First-principles data

When the (110) face of ordered Rb0.5K0.5Br0.5I0.5 (space group P4/mmm) (13.8 Å slab) is calculated with HSE06+D3(BJ), the calculated band gap is 5.08 eV.

We ran HISS on the (11-20) face of La2CoAlO6 (space group R-3) (8.0 Å slab) and found that its calculated band gap is 3.98 eV.

We ran LDA on a sheet of AgGaP2S6 (space group C2) (2 layers) and found that its calculated band gap is 1.04 eV.

When the (110) surface of Y2ZnIn (space group Fm-3m) (12.8 Å film) is calculated with HSE06, the calculated band gap is 0.00 eV.

When CsInBr3 (space group R-3) is calculated with HSE06, the calculated band gap is 1.22 eV.

We ran r²SCAN+rVV10+SOC on the (110) face of V3Rh2Pt (space group P4/mmm) (5.7 Å slab) and found that its calculated band gap is 0.00 eV.

We ran r2SCAN on a (100)-oriented slab of AgZnVO4 (thickness ≈ 8 Å, Se substituted for the outermost O) and found that its calculated band gap is 1.65 eV.

We ran r²SCAN+SOC on TiTa4Nb5 (space group P4/mmm) and found that its calculated band gap is 0.00 eV.

When the (100) face of NpNi2Ge2 (space group I4/mmm) (6.0 Å slab) is calculated with PBEsol (remark: not the ground state), the calculated band gap is 0.00 eV.

When the (100) face of BaCuCoF6 (space group C2) (5.6 Å slab) is calculated with HISS, the calculated band gap is 4.05 eV.

When Mn12Al3Ga (space group Im-3m) is calculated with PBEsol, the calculated band gap is 0.00 eV.

We ran HSE06 on the (110) face of SrTl (space group Pm-3m) (14.2 Å slab) and found that its calculated band gap is 0.00 eV.

We ran HSEsol on the (010) surface of CaLaNiCu (space group Amm2) (7.9 Å film) and found that its calculated band gap is 0.00 eV.

When InGa3Al2N6 (space group C2) is calculated with r²SCAN+D3(BJ), the calculated band gap is 2.33 eV.

When Ir2CoNiRh2Al8 (space group Imm2) is calculated with r2SCAN, the calculated band gap is 0.00 eV.

We ran BEEF-vdW on FeCoGa (space group I4mm) and found that its calculated band gap is 0.00 eV.

When δ2-molybdenum mononitride is calculated with r2SCAN, the calculated band gap is 0.00 eV. In experiments on MoN (P63mc), the band gap is 0 eV (a metal, no gap).

We ran AM05 on the (101) face of NbW4Mo5 (space group P4/mmm) (9.3 Å slab) and found that its calculated band gap is 0.00 eV.

We ran LDA on ordered Zn0.5Hg0.5Te0.125S0.125Se0.75 (space group Pm) and found that its calculated band gap is 0.00 eV.

When the (010) face of Ca5MgS6 (space group C2/m) (17.7 Å slab) is calculated with HSE12s, the calculated band gap is 3.36 eV.

We ran HSE06 on BeCdO2 (space group I-42d) and found that its calculated band gap is 2.93 eV.

We ran HISS on the (110) surface of HfMnIrRh (space group F-43m) (4.4 Å film) and found that its calculated band gap is 0.00 eV.

We ran HSE06 on Ti4Co2Al5 (space group P2/m) and found that its calculated band gap is 0.00 eV.

When a (110)-oriented slab of Nb4W3Mo4 (thickness: approx. 9 Å, indexing: ordered cell, substitution: Co for outermost W) is calculated with HSE06, the calculated band gap is 0.00 eV.